Simulation summary

| formula | space group | system | functional | result | measured |
|---|---|---|---|---|---|
| hexagonal BaPd$_{2}$Al | P6$_{3}$/mmc | - | SevenNet-l3i5 (machine-learned potential) | volume per atom 24.5 Å³ per atom | - |
| hexagonal Ta$_{2}$NiAl$_{3}$ | P6$_{3}$/mmc | at 5 GPa | DFT-r2SCAN | ρ(300 K) 15.9 micro-ohm cm | - |
| CuInSi2O6 | R32 | - | DFT-PBEsol | electronic DOS in a window of about ±0.4 eV centered on the Fermi energy 0.568 states/eV per atom; G$_{Hill}$ 96.16 GPa; VRH-averaged elastic modulus E 255.1 GPa; highest Γ-point phonon frequency of the simulation cell 803.7 1/cm; ν$_{H}$ 0.326; v$_{L}$ (polycrystal) 7.730 km s⁻¹ | - |
| InSb2 | P-3m1 | - | OFR2 | computed electronic band gap 0.00 eV | - |
| orthorhombic MoSe$_{3}$ | Imma | - | HISS | volume per atom 22.2 Å³ per atom | - |
| cubic Nb$_{6}$TiPt | Pm-3 | - | PET-OMat-S (machine-learned potential) | formation energy per atom -0.22 eV atom⁻¹ | - |
| CsBaF3 | R3c | on the lattice of FrBaF3 | TASK | computed electronic band gap 9.23 eV | - |
| monoclinic Sc$_{3}$Al$_{3}$N$_{2}$O$_{6}$ | C2/m | - | DFT-PBEsol | conduction-band effective mass 0.70 mₑ | - |
| tetragonal NbZr$_{2}$CN$_{2}$ | I4mm | - | DFT-PBEsol | ρ$_{0λ}$ within the basal plane 7.069 10⁻¹⁶ Ω m²; ρλ figure of merit for c-axis transport 19.76 10⁻¹⁶ Ω m²; ν$_{H}$ 0.245; v$_{L}$ (polycrystal) 8.157 km s⁻¹; S-wave velocity of the polycrystalline material 4.742 km s⁻¹; θ$_{D}$ from the mean sound velocity 691.2 K | - |
| trigonal TiV$_{5}$Al$_{2}$C$_{4}$ | P3m1 | - | DFT-r2SCAN | basal-plane resistivity due to electron-phonon scattering at 300 K 17.87 micro-ohm cm; c-axis electron-phonon resistivity at 300 K 109.0 micro-ohm cm; λ$_{ep}$ 0.247; conduction-electron mean free path at 300 K 7.704 nm | - |
| InGaO3 | Cmc21 | -0.75% uniaxial strain along [100] | HSE06+D3(BJ) | computed lowest direct band-gap energy E$_{dir}$ 3.519 eV; energy difference ΔE with respect to the unstrained lattice 0.461 meV per atom; longitudinal stress in uniaxial tension (+) or compression (−) -1.632 GPa | unstrained InGaO3 (β-Ga2O3 type, C2/m): band gap 3.3 eV (approximate) |
| B20 RuGe | P2$_{1}$3 | +1% uniaxial strain along [110] | DFT-HSE06 | computed electronic band gap 0.61 eV | unstrained RuGe (B20 cubic, P213): band gap 0.15 eV (ceramic, electrical resistivity) |
| LiMgN | F-43m | - | PET-OMAD-S (machine-learned potential) | v$_{L}$ (polycrystal) 9.300 km s⁻¹; S-wave velocity of the polycrystalline material 5.779 km s⁻¹; θ$_{D}$ from the mean sound velocity 873.1 K | - |
| L12 Cu$_{3}$Al | - | - | WC | volume per atom 12.0 Å³ per atom | - |
| tetragonal ZrNiSi$_{2}$ | P4/nmm | - | PET-OMat-S (machine-learned potential) | C44 117.8 GPa; ν$_{H}$ 0.227; v$_{L}$ (polycrystal) 6.703 km s⁻¹; S-wave velocity of the polycrystalline material 3.986 km s⁻¹; θ$_{D}$ from the mean sound velocity 530.3 K | - |
| tetragonal LiAgAl$_{2}$S$_{4}$ | I-4 | - | mBJ | conduction-band effective mass 0.34 mₑ | - |